Cs2LiBiBr6 [P4/mmm, no. 123] was studied in DFT (PBE), where its theoretical Eg equals 0.37 eV.
Cd3Zn3S5Te [P3m1] was studied in DFT (PBE), where its theoretical Eg equals 0.00 eV.
Sr2ZrRuO6 [I4/m, no. 87] (under biaxial strain of -0.8% in the (100) plane) was studied in DFT (PBE), where its theoretical Eg equals 0.00 eV.
ScAlN2 [P3m1, no. 156] (same cell size and shape as InAlN2) was studied in r2SCAN meta-GGA, where its theoretical Eg equals 3.30 eV.
Ag3SbAs2Cl2 [Fmm2, no. 42] (under 3 GPa pressure) was studied in DFT (PBEsol), where its theoretical Eg equals 0.00 eV.
Within DFT (PBE), Tl2Y2S3O [Pm, no. 6] (ε_biax = +2% in the (001) plane, all other strains zero) is found to have a theoretical Eg of 1.43 eV.
Within PW91, NaCl-type lanthanum monosulphide is found to have a theoretical Eg of 0.00 eV. As measured, it has a band gap of 0 eV (a metal, no gap).
Within DFT (PBE), GaInN2 [P3m1, no. 156] is found to have a theoretical Eg of 0.38 eV. Measurements on In0.5Ga0.5N (alloy, wurtzite, P63mc) find a band gap of 1.75 eV (film, 295 K, optical absorption).
Within WC, MgCo2O4 [Pmmn] is found to have a theoretical Eg of 0.43 eV.
Within PBE+D3(BJ), TaTi3Se8 [P-3m1] (+2.4% biaxial strain in the (0001) plane) is found to have a theoretical Eg of 0.00 eV.
rutile-type ZrO2 [P42/mnm] was studied in r2SCAN meta-GGA, where its theoretical Eg equals 4.16 eV. In the lab, ZrO2 (P21/c) shows a band gap of 5.5 eV.
cubic SrTiO3 [Pm-3m] (-1% uniaxial strain along [001]) was studied in B3LYP, where its theoretical Eg equals 3.58 eV. In the lab, unstrained SrTiO3 (Pm-3m) shows a band gap of 3.2 eV (bulk).
Within HSE06@PBE, Ag2GaAlO4 [C2/m, no. 12] (under 15 GPa pressure) is found to have a theoretical Eg of 2.06 eV.
CdZnSb4 [F222, no. 22] was studied in DFT (PBEsol), where its theoretical Eg equals 0.00 eV.
Within DFT (PBEsol), InAg7O4 [C2/m, no. 12] (under 20 GPa pressure) is found to have a theoretical Eg of 0.00 eV.
PbGe2Se3 [P-3m1, no. 164] (ε_biax = +1.6% in the (0001) plane, all other strains zero) was studied in DFT-LDA, where its theoretical Eg equals 0.00 eV.